Simulation summary

At the GGA-PBEsol level, the (112̄0) surface of PdNi₂ [P3̄m1, #164] (5.2 Å slab) shows a net magnetic moment μ of 0.62 μ_B/atom.

According to GGA-PBE, a neutral vacant Ca site (next to 6 Cl) in a sheet of CaFCl (36-site supercell) (remark: doubtful) has a calculated maximum gap around the Fermi energy of 4.790 eV.

At the r²SCAN level, cubic KNbO₃ shows a mass density of 4.682 g/cm^3, a mean nearest-neighbour (NN) spacing of 2.164 Å, a lattice constant a of 3.997 Å and an average bond length from K to its 3 closest atoms of 2.826 Å. In experiments on it, the density is 4.634 g/cm³ (cubic perovskite, calculated from crystal structure) and a = 4.007 Å (perovskite, single lattice constant given, cubic cell implied).

According to GGA-PBE, the (110) surface of pyrite-type PdSe₂ (8.8 Å slab) has an electron work function of 4.89 eV. In the lab, PdSe2 (puckered pentagonal layered, Pbca) shows a work function of 4.88 eV (film, 20 layers, Kelvin probe force microscopy).

According to GGA-PBE, the (010) surface of In₂GaAlAs₄ [Cm, #8] (6.3 Å slab) has a mean nearest-neighbour (NN) spacing of 2.529 Å, a geometric slab thickness excluding atomic radii of 4.825 Å and a shortest nearest-neighbor distance of 2.453 Å.

At the GGA-PBE level, Y₂ScInAl₈N₁₂ [Cm, #8] (remark: doubtful: it includes the strain energy of another functional's geometry) shows a formation energy of -1.35 eV atom⁻¹.

At the revTPSS level, CsRbSnI2Br4 [I-4m2] shows a CsRbSnI₆–CsRbSnBr₆ mixing energy (F4̄3m endmembers as reference) of 6.091 meV atom⁻¹.

According to DFT-LDA, a freestanding sheet of SnF₄ [I4/mmm, #139] (3-layer slab) has an IP of 10.98 eV.